B<sub>6</sub>N<sub>5</sub>P [Cm, no. 8] was studied in r2SCAN, where its lattice constant a equals 9.990 Å, its lattice constant b equals 2.656 Å, its lattice constant c equals 6.420 Å, its density equals 3.367 g/cm³, its mean distance to the nearest neighbour equals 1.598 Å and its β of the conventional cell equals 106.2 °.
Within r2SCAN, Rh<sub>2</sub>Sn [Pnma, no. 62] (+2% uniaxial strain parallel to [010]) is found to have a lattice constant a of 5.515 Å, a lattice constant b of 4.312 Å, a lattice constant c of 7.996 Å, a density of 11.34 g/cm³, a mean distance to the nearest neighbour of 2.665 Å and a shortest distance from Sn to its first shell of neighbours of 2.647 Å. Experimentally, Rh2Sn (Pnma) has a = 5.52, b = 4.221, c = 8.209 Å (diffraction, on the paper's own axes).
Within PBE, Cs4PtPdF12 [R-3m] is found to have a lattice constant a of 6.526 Å, a lattice constant c of 31.97 Å, a density of 4.483 g/cm³ and a mean distance to the nearest neighbour of 2.252 Å.
Within PBE+D3(BJ), ordered MoTe<sub>0.5</sub>S<sub>1.5</sub> [Cm, no. 8] (+2% uniaxial strain parallel to [001]) is found to have a lattice constant a of 25.83 Å, a lattice constant b of 3.219 Å, a lattice constant c of 5.671 Å, a density of 5.990 g/cm³, a mean distance to the nearest neighbour of 2.456 Å and a shortest distance from Te to its first shell of neighbours of 2.702 Å.